Calculated properties

We ran GGA-PBE on Ca1 O2 Ru1 Se1 (P4/mmm, No. 123) (at 5 GPa) and found that its a-axis lattice constant is 3.883 angstrom, its c-axis lattice parameter is 5.146 angstrom, its crystal density is 5.397 g/cm3, its avg. NN distance rNN is 2.228 angstrom, its minimum distance from Se to its nearest neighbors is 2.573 angstrom and its maximum distance from Se to its first-shell neighbors is 2.745 angstrom.

When Pt1 S4 Zr1 (P2/m, No. 10) is calculated with PBE+D3(BJ), the a-axis lattice constant is 5.625 angstrom, the unit cell dimension b is 3.608 angstrom, the c-axis lattice parameter is 5.825 angstrom, the crystal density is 5.829 g/cm3, the avg. NN distance rNN is 2.449 angstrom and the interaxial angle β in the conventional cell is 92.92 °.

We ran GGA-PBE on ordered Sc₀.₈Al₀.₂N (R3̄m, No. 166) (ε_biax = +2% in the (0001) plane) and found that its a-axis lattice constant is 3.205 angstrom, its c-axis lattice parameter is 38.02 angstrom, its crystal density is 4.078 g/cm3, its avg. NN distance rNN is 2.234 angstrom, its minimum distance from Sc to its nearest neighbors is 2.260 angstrom and its maximum distance from Sc to its first-shell neighbors is 2.265 angstrom.

We ran GGA-PBE on Dy2 Ni2 P3 (Cmcm, No. 63) and found that its a-axis lattice constant is 3.897 angstrom, its unit cell dimension b is 16.72 angstrom and its c-axis lattice parameter is 6.858 angstrom.

When C1 N1 Nb2 (Pmm2, No. 25) (ε_biax = +2% in the (100) plane) is calculated with GGA-PBE, the a-axis lattice constant is 2.852 angstrom, the unit cell dimension b is 3.075 angstrom, the c-axis lattice parameter is 5.307 angstrom, the crystal density is 7.559 g/cm3, the avg. NN distance rNN is 2.264 angstrom and the minimum distance from N to its nearest neighbors is 2.273 angstrom.

When Mo1 O6 S1 (Pmn2₁, No. 31) (at 0.5 GPa) is calculated with rev-vdW-DF2, the a-axis lattice constant is 3.078 angstrom, the unit cell dimension b is 16.81 angstrom, the c-axis lattice parameter is 4.146 angstrom, the crystal density is 3.469 g/cm3, the avg. NN distance rNN is 1.638 angstrom and the minimum distance from Mo to its nearest neighbors is 1.695 angstrom.

We ran PBE+U on K2CoAs2O7 (P-421m) and found that its a-axis lattice constant is 8.355 angstrom and its c-axis lattice parameter is 5.892 angstrom.

We ran GGA-PBEsol on NaTa3O8 (Pmmn) and found that its a-axis lattice constant is 3.798 angstrom, its unit cell dimension b is 8.765 angstrom, its c-axis lattice parameter is 10.30 angstrom, its crystal density is 6.723 g/cm3 and its avg. NN distance rNN is 1.904 angstrom.

We ran r²SCAN+D3(BJ) on MgZnNBr (R3m) and found that its a-axis lattice constant is 3.342 angstrom, its c-axis lattice parameter is 18.28 angstrom, its crystal density is 5.171 g/cm3, its avg. NN distance rNN is 2.277 angstrom, its minimum distance from Zn to its nearest neighbors is 2.093 angstrom and its maximum distance from Zn to its first-shell neighbors is 2.093 angstrom.

When ordered Ge₀.₂₅Si₀.₇₅O₂ (P2/m, No. 10) (under uniaxial strain of -1.2% in the [100] direction) is calculated with GGA-PBE, the a-axis lattice constant is 4.250 angstrom, the unit cell dimension b is 2.762 angstrom, the c-axis lattice parameter is 8.673 angstrom, the crystal density is 4.646 g/cm3, the avg. NN distance rNN is 1.809 angstrom and the minimum distance from Ge to its nearest neighbors is 1.861 angstrom.

We ran GGA-PBEsol on Al2 Bi1 P1 (R3̄m, No. 166) (ε_biax = -1.2% in the (0001) plane) and found that its a-axis lattice constant is 3.646 angstrom, its c-axis lattice parameter is 21.13 angstrom, its crystal density is 6.020 g/cm3, its avg. NN distance rNN is 2.635 angstrom, its minimum distance from Bi to its nearest neighbors is 3.012 angstrom and its maximum distance from Bi to its first-shell neighbors is 3.012 angstrom.

We ran GGA-PBEsol on gamma-Si₃N₄ and found that its a-axis lattice constant is 7.740 angstrom, its crystal density is 4.019 g/cm3, its avg. NN distance rNN is 1.805 angstrom, its minimum distance from N to its nearest neighbors is 1.775 angstrom and its maximum distance from N to its first-shell neighbors is 1.879 angstrom. Experiment gives Si3N4 (Fd-3m) a = 7.8 Å (γ, powder, X-ray diffraction) and a density of 4 g/cm³ (cubic spinel, X-ray density, X-ray diffraction).

When grattarolaite (Fe₃PO₇) is calculated with GGA-PBE, the a-axis lattice constant is 8.157 angstrom, the c-axis lattice parameter is 6.980 angstrom, the crystal density is 3.845 g/cm3 and the avg. NN distance rNN is 1.755 angstrom. As measured, Fe3PO7 (R3m) has a = 7.999, c = 6.852 Å (rhombohedral, hexagonal setting, 100 K, synchrotron X-ray powder diffraction) and a density of 4.06 g/cm³ (single crystal, 298 K, X-ray diffraction).

When Ga2 Hf3 W3 (R32, No. 155) (ε_biax = +1% in the (0001) plane) is calculated with GGA-PBE, the a-axis lattice constant is 7.499 angstrom, the c-axis lattice parameter is 8.876 angstrom, the crystal density is 14.13 g/cm3, the avg. NN distance rNN is 2.688 angstrom, the minimum distance from Ga to its nearest neighbors is 2.874 angstrom and the maximum distance from Ga to its first-shell neighbors is 3.027 angstrom.

We ran GGA-PBEsol on Zr2GeSiO8 (I-4) and found that its a-axis lattice constant is 4.803 angstrom, its c-axis lattice parameter is 10.51 angstrom, its crystal density is 5.634 g/cm3 and its avg. NN distance rNN is 1.789 angstrom.

When ordered GaAs₀.₂₅P₀.₇₅ (P4̄3m, No. 215) is calculated with GGA-PBEsol, the a-axis lattice constant is 5.493 angstrom, the crystal density is 4.477 g/cm3 and the avg. NN distance rNN is 2.372 angstrom.

We ran GGA-PBEsol on Co3Fe (Pm-3m) and found that its a-axis lattice constant is 3.487 angstrom, its crystal density is 9.114 g/cm3 and its avg. NN distance rNN is 2.465 angstrom.

When As1 Fe1 Mn1 (P4/nmm, No. 129) (under uniaxial strain of +1.5% in the [110] direction) is calculated with GGA-PBE, the a-axis lattice constant is 3.752 angstrom, the c-axis lattice parameter is 5.808 angstrom, the crystal density is 7.546 g/cm3, the avg. NN distance rNN is 2.404 angstrom, the minimum distance from Mn to its nearest neighbors is 2.482 angstrom and the maximum distance from Mn to its first-shell neighbors is 2.710 angstrom. In experiments on unstrained As1 Fe1 Mn1 (Cu2Sb type, P4/nmm), a = 3.735, c = 6.035 Å.

When ordered Ge₀.₅Si₀.₅O₂ (P6̄m2, No. 187) (at 2 GPa) is calculated with r²SCAN, the a-axis lattice constant is 5.390 angstrom, the c-axis lattice parameter is 8.797 angstrom, the crystal density is 2.472 g/cm3, the avg. NN distance rNN is 1.623 angstrom, the minimum distance from Ge to its nearest neighbors is 1.704 angstrom and the maximum distance from Ge to its first-shell neighbors is 1.705 angstrom.

We ran GGA-PBEsol on HgAs2O6 (P-31m) (+2.25% biaxial strain in the (0001) plane) and found that its a-axis lattice constant is 5.017 angstrom, its c-axis lattice parameter is 4.901 angstrom, its crystal density is 6.938 g/cm3, its avg. NN distance rNN is 1.930 angstrom, its minimum distance from As to its nearest neighbors is 1.873 angstrom and its maximum distance from As to its first-shell neighbors is 1.873 angstrom. Experiment gives unstrained HgAs2O6 (P-31m) a = 4.85, c = 4.985 Å (293 K, diffraction).

We ran GGA-PBEsol on Ge1 Pd4 Ti1 (P6̄m2, No. 187) and found that its a-axis lattice constant is 4.343 angstrom, its c-axis lattice parameter is 5.425 angstrom, its crystal density is 10.24 g/cm3, its avg. NN distance rNN is 2.558 angstrom, its minimum distance from Ti to its nearest neighbors is 2.507 angstrom and its maximum distance from Ti to its first-shell neighbors is 2.838 angstrom.

When Mo1 Re1 S4 (P6̄m2, No. 187) (at 1 GPa) is calculated with PBE+D3(BJ), the a-axis lattice constant is 3.125 angstrom, the c-axis lattice parameter is 11.81 angstrom, the crystal density is 6.823 g/cm3 and the avg. NN distance rNN is 2.395 angstrom.

When HfZrMo2N4 (Pmm2) (Pmm2 order with 46% unlike pairs) is calculated with GGA-PBEsol, the a-axis lattice constant is 2.978 angstrom, the unit cell dimension b is 5.536 angstrom, the c-axis lattice parameter is 5.157 angstrom, the crystal density is 10.11 g/cm3 and the avg. NN distance rNN is 2.172 angstrom.

We ran GGA-PBEsol on Sr2MgWO6 (P4/mbm) and found that its a-axis lattice constant is 5.533 angstrom, its c-axis lattice parameter is 8.202 angstrom, its crystal density is 6.341 g/cm3, its avg. NN distance rNN is 2.051 angstrom and its shortest W nearest-neighbor distance is 1.866 angstrom.

We ran rev-vdW-DF2 on WMoO6 (P21/m) (+0.75% biaxial strain in the (001) plane) and found that its a-axis lattice constant is 3.869 angstrom, its unit cell dimension b is 3.766 angstrom, its c-axis lattice parameter is 14.04 angstrom, its crystal density is 6.098 g/cm3, its avg. NN distance rNN is 1.789 angstrom and its minimum distance from O to its nearest neighbors is 1.684 angstrom.

When ordered Zr₀.₅Ti₀.₅O₂ (Pmma, No. 51) (under uniaxial strain of -0.75% in the [010] direction) is calculated with GGA-PBEsol, the a-axis lattice constant is 3.897 angstrom, the unit cell dimension b is 3.850 angstrom, the c-axis lattice parameter is 10.20 angstrom, the crystal density is 4.410 g/cm3, the avg. NN distance rNN is 1.979 angstrom and the minimum distance from Zr to its nearest neighbors is 2.014 angstrom. In experiments on unstrained Zr0.5Ti0.5O2 (orthorhombic, Pbcn), the density is 5.15 g/cm³ (theoretical density from unit cell).

When CdZnSn2Sb4 (C2) is calculated with GGA-PBE, the a-axis lattice constant is 9.200 angstrom, the unit cell dimension b is 13.00 angstrom, the c-axis lattice parameter is 6.507 angstrom, the crystal density is 5.443 g/cm3 and the avg. NN distance rNN is 2.755 angstrom.

We ran GGA-PBEsol on ordered HgS₀.₂Se₀.₈ (R3m, No. 160) and found that its a-axis lattice constant is 4.308 angstrom, its c-axis lattice parameter is 52.81 angstrom, its crystal density is 7.927 g/cm3, its avg. NN distance rNN is 2.626 angstrom, its minimum distance from Se to its nearest neighbors is 2.651 angstrom and its maximum distance from Se to its first-shell neighbors is 2.669 angstrom.

When Br1 Cl1 H2 Sr2 (P4mm, No. 99) (at 4 GPa) is calculated with GGA-PBEsol, the a-axis lattice constant is 4.028 angstrom, the c-axis lattice parameter is 6.783 angstrom, the crystal density is 4.415 g/cm3, the avg. NN distance rNN is 2.615 angstrom, the minimum distance from H to its nearest neighbors is 2.404 angstrom and the maximum distance from H to its first-shell neighbors is 2.415 angstrom.

We ran PBE+U on Gd2 Mn2 O5 (Pbam, No. 55) and found that its a-axis lattice constant is 6.322 angstrom, its unit cell dimension b is 11.55 angstrom and its c-axis lattice parameter is 3.543 angstrom.

We ran GGA-PBE on L10 NiZn (under uniaxial strain of -0.5% in the [110] direction) and found that its a-axis lattice constant is 2.707 angstrom, its c-axis lattice parameter is 3.298 angstrom, its crystal density is 8.524 g/cm3, its avg. NN distance rNN is 2.524 angstrom, its minimum distance from Zn to its nearest neighbors is 2.524 angstrom and its maximum distance from Zn to its first-shell neighbors is 2.707 angstrom. Experiment gives unstrained NiZn (tetragonal, P4/mmm) a = 2.751, c = 3.211 Å.

We ran r²SCAN on B1 KBr (at 3 GPa) and found that its a-axis lattice constant is 6.320 angstrom, its crystal density is 3.132 g/cm3, its avg. NN distance rNN is 3.160 angstrom, its minimum distance from K to its nearest neighbors is 3.160 angstrom, its maximum distance from K to its first-shell neighbors is 3.160 angstrom and its ΔV/V is -12.54 %. As measured, KBr (cubic, Fm-3m) at ambient pressure has a = 6.57 Å and a density of 2.74 g/cm³ (single crystal, 298 K).